Computed values

- chalcopyrite CuBS2, temperature: 600, carriers: electrons, doping: 19: r2SCAN's bands with HSE06's correction to the gap (with spin-orbit coupling) theoretical Eg (with SOC) 2.76 eV; vs expt.: CuBS2 (I-42d): band gap = 3.61 eV (powder, UV-Vis diffuse reflectance)
- Fe4Ni3 (I4/mmm, No. 139), double counting: fixed, bands: r2scan, kelvin: 600: r2SCAN+DMFT at 600 K with a fixed double counting, paramagnetic, with an assumed rate for phonons dc resistivity ρ at T = 600 K (DMFT) 77 μΩ cm, Seebeck coefficient S of the paramagnetic phase at T = 600 K from DMFT -4 uV/K
- PbAl2S4 (I422, No. 97): r²SCAN density 3.96 g/cc, ΔE vs. competing phases 31 meV/atom, crystal binding energy relative to isolated atoms 4.22 eV/atom; vs expt.: PbAl2S4 (tetragonal): density = 4.05 g/cm³ (X-ray density)
- Rh4Pd5 (I4/mmm, No. 139): OFR2 density 12.31 g/cc, DOS at the Fermi level 1.97 per eV per atom
- Hf3Co8Cu (R3m), u: 6.9, double counting: fixed, bands: pbesol, kelvin: 600: PBEsol+DMFT at 600 K with U = 6.9 eV and a fixed double counting (remark: with mostly assumed scattering) DMFT power factor in the paramagnetic state at 600 K 4.8 μW/(cm K²), electronic thermal conductivity κe in the paramagnetic state at 600 K from DMFT 15.7 W/(m K)
- P (P63/mmc, No. 194): Meep, on r2SCAN+D4 with the gap of HSE06 wire grid polarizer contrast ratio at 193 nm 26.7 dB, wire grid polarizer transmission (193 nm) 29 %
- SrLa2Ga6(10-13) surface (P6/mmm, No. 191): r²SCAN E_surf 0.94 J/m^2
- NiFeS4 (P21/c, No. 14): r²SCAN incompressibility 116 GPa